W3Mo2 in Fmmm, (010) surface, 4.5 Å film by vdW-DF2 → work function 4.36 eV
V₂CB, (110)-oriented film, thickness ≈ 8 Å, indexed as {100} in the underlying cubic cell by DFT-LDA → work function 4.89 eV
sodium copper arsenide NaCuAs in P6₃/mmc, #194, (11-20) face, film thickness 6.1 Å by GGA-PBE → work function 4.24 eV
tantalum tungsten carbide TaW₂C₃ in P-6m2, #187, (11-20) face, film thickness 5.9 Å by GGA-PBEsol → work function 4.48 eV
1T-tantalum(IV) sulfide in P-3m1, #164, atomically thin sheet, 3L by GGA-PBE → work function 5.11 eV [measured: TaS2 (P-3m1): work function 5.2 eV]
PtCu₂ intermetallic in P2₁/m, #11, (010) face, film thickness 4.1 Å by GGA-PBEsol → work function 4.90 eV
W₂MoGe₂Si₄ in Fmm2, #42, (100) face, film thickness 9.2 Å by rev-vdW-DF2 → work function 4.63 eV
WTe₂ (tungsten telluride), antimony incorporated on the tungsten sublattice in a sheet, substitution level 1/12 by r2SCAN+rVV10 → work function 4.48 eV
ThPb intermetallic in R-3m, #166, (11-20) face, film thickness 5.2 Å by r2SCAN+SOC → work function 3.28 eV
hafnium zirconium nitride HfZrN in Pmn2₁, #31, (100) face, film thickness 6.5 Å by GGA-PBEsol → work function 3.21 eV
Cu3Au-type TiZn₃, (111) face, film thickness 6.7 Å by optB86b-vdW → work function 4.12 eV
iridium cobalt cadmium silicide IrCoCdSi in P4mm, #99, (110) face, film thickness 4.0 Å by GGA-PBEsol → work function 4.71 eV
marcasite-type ruthenium diantimonide, (010) face, film thickness 10.0 Å by GGA-PBEsol → work function 4.70 eV
gallium tin telluride GaSnTe₂ in P4/mmm, #123, (110) face, film thickness 15.2 Å by GGA-PBEsol → work function 4.59 eV
CoNiSi4 in P4/mmm, (101) surface, 6.2 Å film by GGA-PBEsol → work function 5.04 eV
Ti3GaAl2, (001) film, about 14 Å thick ({101} on the underlying tetragonal axes), with Sn for the outermost Al by GGA-PBEsol → work function 4.11 eV
NbWSn2S8 in Cm, sheet, 2 layers by optB86b-vdW (remark: doubtful) → work function 5.83 eV
WMo2Ni2 in C2/m, (100) surface, 4.0 Å film by GGA-PBE → work function 4.76 eV
rocksalt hafnium monocarbide, (110) face, film thickness 8.1 Å by GGA-PBE → work function 3.78 eV [measured: HfC (Fm-3m): work function 3.4 eV]
niobium rhenium germanide NbReGe₄ in C2/m, #12, (100) face, film thickness 4.1 Å by GGA-PBEsol → work function 4.51 eV
tungsten titanium oxide WTiO₄ in I-4m2, #119, (100) face, film thickness 7.9 Å by GGA-PBE → work function 3.88 eV
zirconium copper silicide ZrCuSi₂ in P4/nmm, #129, (100) face, film thickness 3.7 Å by r²SCAN → work function 4.63 eV
MoPt2-type VNi₂, (001) face, film thickness 14.8 Å by DFT-LDA → work function 5.26 eV
NbMoS4 in Cm, sheet, 1 layer by r²SCAN → work function 6.19 eV